VMoO5 (vanadyl molybdate) (P4/n) by optB88-vdW → formation enthalpy -2.35 eV per atom
orthorhombic lithium copper vanadate by RPBE (remark: it relaxed far from the starting structure) → formation enthalpy -1.71 eV per atom
alpha-SnO (P4/nmm) by r2SCANh → formation enthalpy -1.33 eV per atom; vs experiment: formation enthalpy = -280.7 kJ/mol (298 K)
CoGa3 (P42/mnm) by BEEF-vdW → formation enthalpy -0.20 eV per atom; vs experiment: formation enthalpy = -117.6 kJ/mol (powder, 298 K, direct synthesis calorimetry)
demicheleite-(I) (bismuth sulfoiodide) (Pnma) by HSEsol → formation enthalpy -0.45 eV per atom; vs experiment: formation enthalpy = -121.7 kJ/mol, or -0.4204 eV/atom (powder, 298 K, EMF of concentration cells)
aragonite calcium carbonate by BLYP → formation enthalpy -2.29 eV per atom; vs experiment: formation enthalpy = -288.4 kcal/mol (aragonite, 298 K)
Hf5Sn3 (P63/mcm) by r²SCAN → formation enthalpy -0.43 eV per atom
defect chalcopyrite HgIn2Te4 (I-4) by r2SCAN+D3 → formation enthalpy -0.39 eV per atom